Calculated properties

Within CHGNet 0.3.0+D3(BJ) (machine-learned potential), the (110) facet of thortveitite-type scandium disilicate (d_slab = 15.1 Å) is found to have a surface formation energy of 0.93 J/m^2.

Within RPBE, the point defect Pb_{Ga} in IGZO (R3m) (site fraction 1/4) (remark: doubtful) is found to have a total spin magnetic moment of the cell of 0.112 Bohr magnetons and a largest on-site spin moment of 0.028 Bohr magnetons.

Within PBE0@PBE, HfSiO4 (Pmmm) is found to have a calculated energy gap of 4.51 eV. When HfSiO4 (amorphous) is measured, the band gap is 6.0 eV.

SnSiO₄ (P2) was studied in DFT-PBE, where its formation enthalpy equals -2.04 eV per atom.

Within rigid-ion Morse (force field), BaSrTiSnO6 (Pmmm) is found to have a V/N of 13.1 A^3/atom.

In₄P₃Sb (P-43m) was studied in DFT-r2SCAN, where its formation enthalpy equals -0.29 eV per atom.

In₃AlP₄ (Amm2) was studied in DFT (LDA), where its V/N equals 23.6 A^3/atom.

Within r2SCAN+D3(BJ), PAsO4 (Pnma) is found to have a lattice constant a of 8.299 angstrom, a length of lattice vector b of 5.035 angstrom, a unit-cell parameter c of 7.115 angstrom, a crystal density of 3.796 g/cm3, a nearest-neighbor distance averaged over all atoms of 1.576 angstrom and a mean spacing of neighbouring layers of 4.149 angstrom. When it is measured, a = 8.431, b = 5.023, c = 7.204 Å (diffraction, on the paper's own axes).

Within DFT-PBEsol, the (0001) facet of phenacite-type germanium nitride (d_slab = 6.2 Å) is found to have a film thickness measured between the outermost atomic centers of 5.261 angstrom.

Within DFT-PBEsol, the point defect Zn_{Co} (next to 2 Co, 2 Pt and 6 Si) in Co₂PtPdSi₄ (Pm) (site fraction 1/8) is found to have a substitution energy E_sub of 2.09 eV.

Within DFT-PBE, the (11-20) facet of magnesium zirconate (R3c) (d_slab = 8.0 Å) is found to have a nearest-neighbor distance averaged over all atoms of 2.008 angstrom, a film thickness measured between the outermost atomic centers of 7.255 angstrom and a minimum atomic pair distance r_min of 1.890 angstrom.

Within EAM (force field), FeNi₂ (I4/mmm) is found to have a C44 of 116.6 GPa.

Al₂AsP (P-4m2) was studied in DFT-PBE, where its calculated largest energy gap near the Fermi level equals 1.264 eV and its calculated HOMO-LUMO energy gap ΔE_HL equals 1.264 eV.

The (11-20) facet of alpha-germanium telluride (R3m) (d_slab = 6.2 Å) was studied in revPBE+SOC, where its ionization potential equals 4.59 eV.

The (100) facet of aluminum tantalate (C2/m) (d_slab = 5.8 Å) was studied in DFT-PBEsol, where its electron affinity (EA) equals 3.31 eV.

Within DFT-PBEsol, the neutral point defect V_{O} (4-fold site) in yttrium niobate (P2/c) (24-atom supercell) is found to have a calculated largest energy gap near the Fermi level of 2.251 eV and a calculated HOMO-LUMO energy gap ΔE_HL of 0.860 eV. When undoped YNbO4 (C2/c) is measured, the optical gap is 4.4 eV (luminescence excitation spectrum).

A sheet of BiSb3Te6 was studied in DFT-PBEsol, where its lattice constant a equals 4.270 angstrom, its length of lattice vector b equals 23.73 angstrom and its geometric thickness (center to center of the outermost atoms) equals 3.878 angstrom.

Within DFT-PBE, the point defect Cl_{Te} in InPbTe₂ (R-3m) (25% Cl-doped) is found to have a lattice constant a of 4.534 angstrom, a unit-cell parameter c of 22.85 angstrom, a ⟨d⟩ from the doped site to its 6 NNs of 3.247 angstrom and a change in average atomic volume of 2.159 %.

HfTi₂NiSi₄ (Pm) was studied in DFT-r2SCAN (remark: doubtful), where its length of lattice vector b equals 3.693 angstrom and its lattice angle β of the conventional cell equals 99.63 deg.

The (0001) facet of C40 tantalum disilicide (d_slab = 6.6 Å) was studied in DFT-PBE, where its calculated energy gap equals 0.00 eV. As measured, bulk TaSi2 (P6422) has a band gap of 0 eV (a metal, no gap).

Within r2SCAN+D3(BJ), the point defect Ga_{Zn} (site 5 of 5) in CdZn₅S₃Se₃ (P3m1) (20% Ga-doped) is found to have a calculated largest energy gap near the Fermi level of 0.362 eV and a calculated HOMO-LUMO energy gap ΔE_HL of 0.000 eV.

Mo₂SSe₃ (P2/m) was studied in HSE06@PBE, where its calculated lowest direct band-gap energy E_dir equals 1.555 eV.

Cs₃Cu₂AuZr₃N₆ (C222) was studied in WC (remark: doubtful: it includes the strain energy of another functional's geometry), where its mixing enthalpy with respect to P-4m2 CsCuZrN₂ and P-4m2 CsAuZrN₂ equals -6.521 meV atom⁻¹.

The (010) surface of NaCuO2 (C2/m) (8.3 Å film) was studied in PET-MAD-S 1.6+D3(BJ) (machine-learned potential), where its surface formation energy equals 2.48 J/m^2.